HSE03 run on tetragonal KCu4S3 (P4/mmm) finished: calculated bandgap = 0.0 eV [experiment: band gap = 0 eV (metallic, no gap)]
TPSS run on Sn4PbCdSe6 (C2/m) finished: calculated bandgap = 0.2 eV
DSH run on trigonal CdTe (P-3m1) (remark: doubtful: the step to a band edge, which was taken from another method's bands, may not hold here) finished: calculated bandgap = 1.7 eV [experiment: CdTe (F-43m): band gap = 1.5 eV (bulk)]
DFT (PBEsol) run on tetragonal KRuF2Cl2 (P4/mmm) finished: calculated bandgap = 0.0 eV
HSE06 hybrid DFT run on InGa4N2As3 (R3m), +1.2% uniaxial strain along [11-20] finished: calculated bandgap = 0.0 eV
PBEsol+DMFT run on cubic Rb2CsRhF6 (Fm-3m) finished: calculated bandgap = 3.8 eV
WC run on tetragonal BaAlInPo4 (P4222) finished: calculated bandgap = 0.6 eV
HSE06+D3(BJ) run on monoclinic C24H12 (P21/c), under 2 GPa finished: calculated bandgap = 2.8 eV [experiment: C24H12 (P21/c): optical gap = 2.8 eV (film, 100 nm, electron energy-loss spectroscopy)]
r2SCAN+D3(BJ) run on monoclinic SrCaAs4O8 (Cm) finished: calculated bandgap = 3.9 eV
PBEsol+DMFT run on tetragonal TaRh2Al (P4/mmm), under uniaxial strain of -3% in the [110] direction finished: calculated bandgap = 0.0 eV
r2SCAN meta-GGA run on cubic CaAu4Sn (F-43m) finished: calculated bandgap = 0.0 eV
HSE06 hybrid DFT run on rhombohedral In5GaAlP7 (R3m) finished: calculated bandgap = 1.5 eV